Computed values

Q: What does r2SCAN+SOC give for HfTiAu2 (space group P4mm) (at 7.5 GPa)?
A: The density of electronic states g(E) within roughly 0.2 eV on either side of the Fermi level is 0.473 states/eV per atom and the average band velocity magnitude at EF is 4.567 10⁵ m/s.

Q: What does r2SCAN give for Al5N3PAs (space group Imm2)?
A: The cell volume per atom is 14 Å³/atom.

Task: estimate the r2SCAN result for ScInS2 (space group R-3m) (-1.5% biaxial strain in the (0001) plane).
Answer: cell volume per atom 22 Å³/atom

Q: What does PBEsol give for Au3CuBa4 (space group P-6m2)?
A: The density of electronic states g(E) within roughly 0.4 eV on either side of the Fermi level is 0.762 states/eV per atom, the highest Gamma-point phonon wavenumber of the calculated cell is 133.8 cm-1 and the mixing enthalpy with respect to P63/mmc BaCu and P63/mmc BaAu is -8.570 meV atom⁻¹.

Task: estimate the PET-OMat-S (machine-learned potential) result for D022 Ni3Nb (under uniaxial strain of +2% in the [001] direction).
Answer: lowest zone-center optical phonon frequency (negative if imaginary) 162.3 cm-1

Q: What does r2SCAN give for Nb2Se5 (space group C2/m)?
A: The mass density is 3.999 g/cm³, the average nearest-neighbor distance is 2.416 Å, the cell length a is 10.09 Å, the cell parameter along the b axis is 8.756 Å, the unit cell dimension c is 6.822 Å and the interaxial angle β in the conventional cell is 126.9 deg.

Q: What does HSE06 give for Ga3In2As4Sb (space group R3m) ((0001) biaxial strain, ε∥ = +2%, ε⊥ = 0)?
A: The strain energy is 8.910 meV atom⁻¹ and the average of the two in-plane principal stresses (tension taken as positive) is 2.589 GPa.

Task: estimate the r2SCAN result for In4GeBi2S (space group I-42m).
Answer: formation energy per atom -0.2 eV atom⁻¹

Q: What does DD-RSH-CAM give for SnZrBa2O6 (space group Fm-3m) (under 2 GPa)?
A: The computed Eg^dir is 7.298 eV.
In experiments on BaZr0.5Sn0.5O3 (alloy, Pm-3m) at ambient pressure, the band gap is 4.2 eV (UV-vis diffuse reflectance at room temperature).

Q: What does PET-OMat-S (machine-learned potential) give for Zr2Co2Ag (space group Immm)?
A: The Hill-averaged shear modulus GH is 26.78 GPa, the Hill-averaged Young's modulus is 75.36 GPa, the Poisson's ratio (Voigt–Reuss–Hill average) is 0.407, the polycrystalline longitudinal sound velocity is 4.575 km/s, the polycrystalline shear wave velocity is 1.811 km/s and the Debye temperature ΘD from the average sound velocity is 239.5 K.

Q: What does PET-MAD-S 1.6 (machine-learned potential) give for Pt7Te (space group Fm-3m) (remark: without LO-TO splitting)?
A: The maximum zone-center phonon frequency (no LO-TO splitting) is 173 cm-1.

Q: What does TM give for ZrYP2 (space group R-3m)?
A: The density of electronic states g(E) within roughly 0.2 eV on either side of the Fermi level is 0.377 states/eV per atom and the average band velocity magnitude at EF is 6.413 10⁵ m/s.

Task: estimate the r2SCAN result for MgBaCO3F2 (space group P6_3/m).
Answer: formation energy per atom -3.0 eV atom⁻¹

Task: estimate the HSE06+D3(BJ) result for AlPSeS2 (space group C2/m).
Answer: computed electronic band gap 1.4 eV

Task: estimate the rVV10 result for Sn3ZrTe7Se (space group Pm).
Answer: computed electronic band gap 0.0 eV

Task: estimate the PBEsol result for VSiSb (space group P4/nmm) (lattice fixed to that of NbSiSb).
Answer: density of electronic states g(E) within roughly 0.2 eV on either side of the Fermi level 0.313 states/eV per atom, direction-averaged ωp 1.699 eV, in-plane Drude plasma frequency 1.698 eV, bare c-axis plasma frequency ωp,c 1.700 eV, ρ0λ averaged over transport directions 49.62 10⁻¹⁶ Ω m² and resistivity–mean free path product in the basal plane 46.67 10⁻¹⁶ Ω m²

Q: What does LDA give for ScInTe2 (space group R-3m)?
A: The density of electronic states g(E) within roughly 0.2 eV on either side of the Fermi level is 0.240 states/eV per atom and the average band velocity magnitude at EF is 2.576 10⁵ m/s.

Task: estimate the PBEsol result for In3ZrHf2Mg6 (space group C2/m) (under 8 GPa).
Answer: lowest zone-center optical phonon frequency (negative if imaginary) 84.10 cm-1

Q: What does PBEsol give for Sr6Ca2N4Se (space group R3m)?
A: The computed electronic band gap is 0.3 eV.

Q: What does r2SCAN give for Mo2W2TaC5 (space group P3m1)?
A: The ab-plane electron-phonon resistivity at 300 K is 17.98 μΩ·cm, the phonon-limited resistivity along the c axis at 300 K is 73.97 μΩ·cm, the total EPC strength λ is 0.305 and the mean free path of electrons at 300 K is 9.911 nm.

Task: estimate the PBEsol result for SrCdF4 (space group I41/a) (on the lattice of SrZnF4).
Answer: lowest zone-center optical phonon frequency (negative if imaginary) 57.65 cm-1, mean high-frequency relative permittivity 2.561, n_avg (long-wavelength limit, mean over directions) 1.600 and birefringence (ne − no) 0.026

Task: estimate the LDA result for CuGeAsSe (space group R3m).
Answer: cell volume per atom 21 Å³/atom

Task: estimate the revPBE0 result for Al2InAsPSb (space group C2).
Answer: Hill-averaged shear modulus GH 36.19 GPa, Hill-averaged Young's modulus 91.63 GPa, highest Gamma-point phonon wavenumber of the calculated cell 389.0 cm-1, Poisson's ratio (Voigt–Reuss–Hill average) 0.266, theoretical Vickers hardness (Hv, empirical model) 5.465 GPa and polycrystalline longitudinal sound velocity 5.183 km/s

Q: What does PBEsol give for rocksalt ScP?
A: The density of electronic states g(E) within roughly 0.2 eV on either side of the Fermi level is 0.133 states/eV per atom.